We ran rSCAN on Mo3As (Pm-3n) (remark: doubtful) and found that its N(E) within ~0.2 eV of E<sub>F</sub> is 0.525 states/eV per atom.

When Sr2CuN2O8 (C2/m) is calculated with DFT-HSE06, the calculated bandgap is 2.73 eV.

We ran r2SCAN+rVV10 on orthorhombic Tl<sub>2</sub>FeFCl<sub>3</sub> (Immm, #71) (remark: not the ground state) and found that its maximum spin magnetic moment on a single atom is 3.526 Bohr magnetons.

When cubic AuSbAs (P2<sub>1</sub>3, #198) (on the lattice of AuBiAs) is calculated with DFT-PBEsol, the Poisson's ratio (Hill) is 0.340, the polycrystalline longitudinal elastic wave velocity v<sub>l</sub> is 3.388 km s⁻¹, the polycrystalline shear wave velocity is 1.669 km s⁻¹ and the Debye temperature derived from elastic moduli is 194.9 K.

We ran DFT-r2SCAN on Ruddlesden-Popper Sr<sub>2</sub>TiO<sub>4</sub> (I4/mmm, #139) and found that its average volume per atom is 13.7 Å³ per atom. Experiment gives Sr2TiO4 (I4/mmm) a volume of 13.58 Å³/atom (diffraction).

When monoclinic MnCoPd<sub>2</sub>Ni<sub>2</sub> (P2/m, #10) (+0.75% uniaxial strain along [010]) is calculated with DFT-PBEsol, the net magnetization is 1.17 μB/atom.

When tetragonal Ag<sub>3</sub>AuIn<sub>8</sub> (P422, #89) is calculated with DFT-r2SCAN, the average volume per atom is 22.4 Å³ per atom.

When trigonal Pd<sub>2</sub>AuAgSn<sub>4</sub> (P-3m1, #164) (+1% uniaxial strain along [0001]) is calculated with DFT-PBEsol, the N(E) within ~0.2 eV of E<sub>F</sub> is 0.363 states/eV per atom and the axial stress under uniaxial loading (tensile positive) is 0.865 GPa.

We ran BEEF-vdW on orthorhombic C<sub>5</sub>H<sub>3</sub>Cl<sub>2</sub>N (Fmm2, #42) and found that its average volume per atom is 15.3 Å³ per atom.

We ran WC on orthorhombic La<sub>2</sub>NiCu (Amm2, #38) (+4.5% shear strain between [100] and [001]) and found that its N(E) within ~0.2 eV of E<sub>F</sub> is 0.950 states/eV per atom, its average Fermi velocity is 2.819 10⁵ m/s, its strain-induced change in total energy is 1.899 meV/atom and its shear stress σ<sub>s</sub> is 0.741 GPa.

When tetragonal NiCu<sub>6</sub>Zn (P4/mmm, #123) (+0.75% biaxial strain in the (001) plane) is calculated with DFT-r2SCAN, the out-of-plane strain ε<sub>⊥</sub> for the (001) orientation is -1.161 %.

We ran r2SCAN+rVV10 on SnMo3S2Se6 (P-6m2) and found that its N(E) within ~0.4 eV of E<sub>F</sub> is 0.189 states/eV per atom.